Computed values

r²SCAN gives hexagonal NNaSn (P6_3mc, #186) an electronic part of the relative permittivity (εel) of 7.35, a minimum optical phonon frequency at q = 0 of 38 cm^-1 and an ω_max(Γ) with LO–TO splitting of 539 cm^-1.
HSE06, of the electrons alone, at long wavelengths gives rhombohedral Mg2O6SiTi (R-3, #148) a birefringence of 0.146 and an optical index n of 1.881.
r²SCAN predicts that orthorhombic C2Cs2N7Na3 (Fmmm, #69) has an electronic part of the relative permittivity (εel) of 2.89, a frequency of the lowest-lying optical mode of -77 cm^-1 and an ω_max(Γ) with LO–TO splitting of 2186 cm^-1.
a calculation of effective masses (r2SCAN on HSE06's structure, without spin-orbit coupling) gives chalcopyrite AgFeSe2 (I-42d) a m*e along the lightest axis of 1.26 m_0, a maximum directional electron effective mass of 2.11 m_0, a conduction-band density of states effective mass of 1.72 m_0, a vertical energy gap from the conduction band edge to the next band up of 0.17 eV, a minimum interband spacing to the next-higher band over near-edge electron states of 0.06 eV and a splitting between the spin-up and spin-down conduction band minima of 0.00 eV.
optB86b-vdW gives Lu2ZrO2I4 (P3m1) a magnetic moment per atom of 0.00 Bohr magnetons per atom.
r²SCAN predicts that Pd2PtH2 (Imm2) has a mass per unit volume of 12.96 g/cc, an energy relative to the most stable decomposition products of 26 meV atom⁻¹, a cohesive energy (E_coh) of 3.77 eV/atom and a total density of states (TDOS) at EF of 0.239 per eV per atom.
r2SCAN+rVV10 gives monoclinic RbSb2Te4Tl (P2/m, #10) a magnetic moment per atom of 0.00 Bohr magnetons per atom.
r2SCAN+rVV10 predicts that D022-Ga3Ti has a cell volume per atom of 15.3 A^3/atom. As measured, it has a volume of 15.75 Å³/atom (diffraction).
time-dependent LDA gives B19 PtTi a TDDFT principal electron energy-loss peak position of 24.8 eV.
r²SCAN predicts that tetragonal AuSiTh (I4_1md, #109) has a magnetic moment per atom of 0.00 Bohr magnetons per atom.
r²SCAN predicts that tetragonal Mg2Pt2Sr (I4/mmm, #139) has a ρph(300 K) along the best-conducting direction (r2SCAN) of 4.25 μΩ cm, a ρ_max/ρ_min over crystal directions in r2SCAN of 3.16, a phonon-limited resistivity at 77 K from the Ziman formula (r2SCAN) of 1.49 μΩ cm, a phonon-limited temperature coefficient of resistivity α (r2SCAN, 300 K) of 0.355 % per K, a Drude momentum relaxation time at room temperature calculated with r²SCAN of 23.0 fs and an intraband plasma energy at the r2SCAN level of 5.22 eV.
Boltzmann equation in r2SCAN predicts that monoclinic CaCs2O4Si (P2_1/m, #11) (temperature: 300) has an avg. lattice thermal conductivity (LTC) at room temperature with the r2SCAN meta-GGA of 1.38 W/(m·K), a r2SCAN BTE phonon thermal conductivity κph in the direction of poorest heat conduction at room temperature of 1.03 W/(m·K), a lattice thermal conductivity anisotropy ratio κ_max/κ_min at room temperature (BTE, r2SCAN) of 1.50, a ⟨Γ/ω⟩ (phonon BTE, r2SCAN, 300 K) of 3.2 % and a relative coherence contribution to the lattice thermal conductivity at room temperature (BTE, r2SCAN) of 13 %.
r²SCAN predicts that hexagonal BaP2W2 (P-6m2, #187) has a ΔEf of -0.59 eV/atom.
r2SCAN+rVV10 gives trigonal Al5Cu8Re2 (P-3m1, #164) a ħω_p (largest principal component) of 5.42 eV and a largest minus smallest principal plasma frequency of 1.31 eV.
r2SCAN+rVV10 predicts that rhombohedral Na3Nb5O15Rb2 (R3c, #161) has a minimum optical phonon frequency at q = 0 of 36 cm^-1 and an ω_max(Γ) with LO–TO splitting of 915 cm^-1.
r²SCAN gives trigonal AlO6SbSn (P312, #149) a maximum eigenvalue of the hole effective-mass tensor of 23.52 m_0, a VB1–VB2 splitting at the VBM of 0.48 eV, a minimum vertical separation between the two lowest conduction bands near the CBM of 4.68 eV and a minimum VB1–VB2 splitting over states near the VBM of 0.00 eV.
r²SCAN gives orthorhombic Au5Ge5LiMg4 (Imm2, #44) a theoretical energy gap of 0.00 eV.
r²SCAN predicts that orthorhombic Cs2HN3O (Pnma, #62) has a mass per unit volume of 3.74 g/cc, an energy relative to the most stable decomposition products of 27 meV atom⁻¹ and a cohesive energy (E_coh) of 3.67 eV/atom.
r²SCAN gives rhombohedral H3Rh2 (R3m, #160) a mass per unit volume of 9.13 g/cc, a cohesive energy (E_coh) of 3.54 eV/atom and a total density of states (TDOS) at EF of 0.656 per eV per atom.
rev-vdW-DF2 predicts that TeI4F2 (I4/mmm) has a ΔEf of -0.67 eV/atom.
r²SCAN predicts that θ-CuGa2 (P4/mmm, #123) has a mass per unit volume of 7.39 g/cc, an energy relative to the most stable decomposition products of 20 meV atom⁻¹ and a total density of states (TDOS) at EF of 0.24 per eV per atom.
r2SCAN, for the best-conducting or the mean polarisation gives hexagonal AsCaPd (P-6m2, #187) an interband onset energy (interband ε₂ = 1, best-conducting or average polarisation) of 0.59 eV and a lowest plasmon energy ħω_p (highest-conductivity or averaged polarization) of 1.73 eV.
HSE gives orthorhombic CsNbO6W (Imma, #74) (remark: without LO-TO splitting) a highest Γ-point phonon frequency of 971 cm^-1.
GGA-PBEsol gives MgAuGa4 (I4/mcm) a cell volume per atom of 18.2 A^3/atom.
r²SCAN predicts that orthorhombic FeInNa2O4 (Pmm2, #25) has a magnetic moment per atom of 0.00 Bohr magnetons per atom.
GGA-PBEsol predicts that hexagonal AlMg2Pd (P6_3/mmc, #194) has a cell volume per atom of 17.8 A^3/atom.
HSE gives Li2ZnSiTe4 (I-42m) a theoretical Eg^dir of 1.83 eV and a mass per unit volume of 4.43 g/cc.
HSE predicts that cubic InPaPt (F-43m, #216) has a theoretical Eg^dir of 0.90 eV.
r2SCAN+rVV10 gives tetragonal Ba2CaHg2 (P4/mbm, #127) a cell volume per atom of 37.7 A^3/atom.
r2SCAN+rVV10 gives tetragonal Ba2CaI2O2 (I4/mmm, #139) a mass per unit volume of 5.32 g/cc, an energy relative to the most stable decomposition products of 70 meV atom⁻¹ and a cohesive energy (E_coh) of 4.84 eV/atom.
r²SCAN gives orthorhombic N3OsSr2 (Imm2, #44) a net transport spin polarization along the majority-spin direction of 0.0 %, a smallest principal plasma frequency of 0.19 eV, a highest plasma energy ħω_p calculated with r2SCAN of 5.33 eV, a product of bulk resistivity and electron mean free path of 47.1 10⁻¹⁶ Ω m², a product of bulk resistivity and mean free path along the most favourable axis of 16.1 10⁻¹⁶ Ω m² and an RMS Fermi velocity vF,rms of 9.37 10⁵ m/s.
r²SCAN predicts that Zr3I4Br2 (Cm) has a m*e along the lightest axis of 0.51 m_0, a maximum directional electron effective mass of 1.01 m_0, a conduction-band density of states effective mass of 0.89 m_0, a vertical energy gap from the conduction band edge to the next band up of 0.15 eV, a minimum interband spacing to the next-higher band over near-edge electron states of 0.14 eV and a hole effective mass in the lightest direction of 0.43 m_0.